How well do first-principles methods describe Ir6Sn5B2 (P-62m)?

Volume: calculated: DFT (PBE) 16.91 Å³/atom; r2SCAN+rVV10 16.35 Å³/atom; DFT-LDA 16.04 Å³/atom; r2SCAN meta-GGA 16.5 Å³/atom | expt.: 16.18 Å³/atom (diffraction)